EV93 gives K2BaMnV2O8 (space group P-3m1, no. 164) (-1% (11-20) biaxial strain) a net moment of 0.4 μB per atom.
PBEsol predicts that CoPt2Ni9 (space group P-3m1, no. 164) has a net moment of 0.7 μB per atom.
r2SCAN gives MoCrPt6 (space group P4/mmm, no. 123) (+1% (100) biaxial strain) a net moment of 0.6 μB per atom.
r2SCAN gives MgCrF6 (space group R-3, no. 148) a net moment of 0.2 μB per atom.
r²SCAN+rVV10 gives LaCrH6 (space group R-3m) (remark: not the ground state) a net moment of 0.4 μB per atom.
HSE06 predicts that B1 PuSb (+0.75% (001) biaxial strain) has a net moment of 2.5 μB per atom. In experiments on unstrained PuSb (Fm-3m), the net moment is 0.335 μB/atom (by magnetisation measurements).
PBEsol+SOC predicts that Mn3FeZn2Al2 (space group Fmmm) has a net moment of 1.2 μB per atom.
PBE0 predicts that BaNiTe2O8 (space group R-3, no. 148) has a net moment of 0.2 μB per atom.
r2SCAN predicts that CsCl-type CoSi (space group Pm-3m) has a net moment of 0.5 μB per atom.
r2SCAN predicts that NiVO4 (space group C2/m, no. 12) (uniaxially strained by +1.5% along [010]) has a net moment of 0.2 μB per atom.
r²SCAN+D3(BJ) gives V2Pt3S4Se6 (space group P3m1, no. 156) (+1.5% (0001) biaxial strain) a net moment of 0.2 μB per atom.
MS-PBEl predicts that TiZrVTe6 (space group Cm, no. 8) (+1.6% (001) biaxial strain) has a net moment of 0.2 μB per atom.
r2SCAN gives Fe5Co2Pt (space group F222, no. 22) (same cell size and shape as Fe5Co2Ni) a net moment of 2.2 μB per atom.
rVV10 predicts that V3Te4Se2 (space group P3m1, no. 156) has a net moment of 0.3 μB per atom.
optB86b-vdW+SOC predicts that TiAuAg (space group I4mm, no. 107) has a net moment of 0.1 μB per atom.
LDA predicts that Co2NiCu3 (space group P3m1) has a net moment of 0.6 μB per atom.